Simulation summary

SrCa3N4 in Cm was studied in r2SCAN, where its formation energy equals -0.81 eV/atom.
Within r2SCAN, cubic Nb3AuZn in P213 is found to have a magnetization M of 0.00 μB per atom.
Within r²SCAN+rVV10, hexagonal Na2S in P63mc is found to have a volume per atom of 21.1 Å³/atom. Experimentally, Na2S (Fm-3m) has a volume of 23.39 Å³/atom (diffraction).
Within r²SCAN, from the optical spectrum, tetragonal TaNbS in P4/nmm is found to have a free-carrier plasma frequency ωp of 3.33 eV.
Within r²SCAN, from the optical spectrum, cubic YPb3 in Pm-3m is found to have a free-carrier plasma frequency ωp of 6.99 eV.
trigonal HgAs2O6 in P-31m was studied in DD-r²SCANH with spin-orbit coupling, where its lowest direct band-to-band transition energy minus band gap in DD-r2SCANH equals 0.88 eV.
orthorhombic Y2Cu in Pnma was studied in PBEsol, Reuss's bound at 300 K, where its Reuss-averaged bulk modulus at room temperature (PBEsol) equals 56.6 GPa.
rhombohedral Li4CdAs2 in R3m was studied in r²SCAN+rVV10, where its formation energy equals -0.71 eV/atom.
Within r²SCAN+rVV10, monoclinic BeAlF5 in C2/c is found to have a volume per atom of 10.4 Å³/atom.
Within HSE06, double perovskite Tl2NiMnO6 is found to have a calculated bandgap of 1.69 eV.
Within r²SCAN+rVV10, rhombohedral Li3AlBr6 in R3 is found to have a magnetization M of 0.00 μB per atom.
C15 ThOs2 was studied in PBEsol, where its phonon-limited resistivity along the most conductive direction at room temperature equals 93.46 μΩ cm, its electrical resistivity anisotropy ratio (max/min) equals 1.00, its Ziman resistivity ρe-ph at T = 77 K equals 19.29 μΩ cm, its phonon-limited TCR at room temperature equals 0.34 % per K, its τ_Drude(300 K) equals 6.2 fs and its plasma frequency (PBEsol) equals 2.90 eV.
tetragonal Sr2AlSbO6 in I4/mmm was studied in r2SCAN, where its calculated minimum direct band gap equals 3.01 eV.
triclinic PbGe2Br3Cl3 in P1 was studied in r²SCAN+rVV10, where its frequency of the lowest Γ-point optical mode equals 30 cm⁻¹, its wavenumber of the highest vibrational mode at the Brillouin zone center with TO–LO splitting equals 293 cm⁻¹, its combined spectral width of the hyperbolic regions equals 209 cm⁻¹ and its wavenumber of the lowest infrared-active vibration equals 30 cm⁻¹.
tetragonal RbNaMg2F6 in P4mm was studied in PBE0, where its magnetization M equals 0.00 μB per atom.
Cd5Ti7SnO20 in P1 was studied in HSE06, where its calculated minimum direct band gap equals 2.01 eV and its calculated E_gap with SO coupling equals 1.74 eV.